Within AM05, InGaAl2Sb4 [P-4m2] is found to have an average electron effective mass of 0.04 m_0.
Ca2VN3 [C2/c] (+2.25% biaxial strain in the (001) plane) was studied in DFT (PBEsol), where its average volume per atom equals 14 Å^3/atom. In experiments on unstrained Ca2VN3 (C2/c), the volume is 14.09 Å³/atom (293 K, diffraction).